{"formula": "NaLa2TaO6", "sg": "P21/c", "xc": "HSE06", "E_form [eV atom⁻¹]": -3.19}
{"formula": "InPS4", "sg": "I-4", "observed": "band gap = 3.44 eV", "xc": "HSE06", "computed band-gap energy [eV]": 3.58}